DFT results

CoZrF6 [R-3, rhombohedral], at p = 3 GPa | HISS | volume 13.4 Å³/atom; vs observed: CoZrF6 (Fm-3m) at ambient pressure: volume 15.93 Å³/atom (diffraction)